| Crystal | Symmetry | Case | Functional | Result | lab value |
|---|---|---|---|---|---|
| Al2Hf2O7 | Fd-3m | - | DFT-PBEsol | compression modulus 244 GPa | - |
| BiAlSnO6 | P4_2nm | (1 1 0) surface | band alignment in G0W0 (on r2SCAN's bands) | E_vac − E_VBM (G0W0, lowest-energy surface) 9.14 eV; E_vac − E_CBM (G_0W_0) 6.77 eV | - |
| LiMg15Al2Te18 | P-1 | - | DFT-HSE06 | calculated band gap with SOC 2.86 eV | - |
| cubic Sc2O3 | Ia-3 | - | DFT-r2SCAN | compression modulus 182 GPa | bulk modulus 198 GPa (single crystal, equation of state) |